Computed values

Calculations on MgZnSi2Sb4 in I-4, No. 82 with r²SCAN yield a calculated density of 4.56 g/cm^3, an E_hull (compound itself excluded from the hull) of 85 meV/atom and a cohesive energy per atom of 2.89 eV atom⁻¹.
With r2SCAN+rVV10, we obtain for C5H3O5N3 in Pna21, No. 33 an E_form of -0.23 eV atom⁻¹.
Calculations on the KCu2S3(111) surface in Cmcm, No. 63 with r²SCAN yield a specific surface energy of 0.33 J/m².
Calculations on F in an interstitial position in Cu7Ge in Fm-3m, No. 225 with GGA-PBEsol yield an E_bind (single F interstitial) of -0.08 eV, a partial atomic volume of a single added F atom of 16.0 Å3 and a net cell magnetic moment change ΔM for one added F atom of 0.00 μB.
Calculations on FeNi4Pt4 in I4/mmm with r²SCAN yield a bulk modulus B0 of 234 GPa.
Calculations on Pd32B in Pm-3m, No. 221 (non-spin-polarized) with r²SCAN yield a calculated density of 11.67 g/cm^3, a cohesive energy per atom of 4.19 eV atom⁻¹ and a total DOS at the Fermi energy of 1.942 per eV per atom.
Calculations on RbMgCl3 (rubidium magnesium trichloride) in P63/mmc, No. 194 with r2SCAN+rVV10 yield a calculated density of 2.84 g/cm^3, an E_hull (compound itself excluded from the hull) of -10 meV/atom and a cohesive energy per atom of 3.62 eV atom⁻¹. As measured, RbMgCl3 (6H, P63/mmc) has a density of 2.77 g/cm³ (single crystal).
Calculations on a Te-on-In antisite defect in ordered InTe0.5Se0.5 in P-6m2, No. 187 with the study of a defect in HSE06 (with r2SCAN+rVV10's lattice and size correction) yield a HSE06 donor ionization energy of 0.32 eV, a defect acceptor charge transition level (CTL) relative to EV from the HSE06 hybrid functional of 0.41 eV and an ionisation energy of the defect's deepest level with respect to the nearer band edge (HSE06) of 0.32 eV.
With r²SCAN, we obtain for Ti5NbMn4 in P4/mmm, No. 123 an elongation of the equilibrium crystal shape of 1.03 and a flatness of the Wulff construction of 1.
With r²SCAN, we obtain for the Li3W2N5(100) surface in I41, No. 80 (remark: perhaps lowered by a distortion) a specific surface energy of 1.10 J/m².
Calculations on NiRhAs in P4mm, No. 99 with r²SCAN yield a mean atomic volume of 13.6 Å³ per atom. Experiment gives NiRhAs (P4/nmm) a volume of 12.93 Å³/atom (diffraction).
Calculations on Fe17Ni12 in I-43m, No. 217 with r²SCAN yield a mean atomic volume of 11.5 Å³ per atom.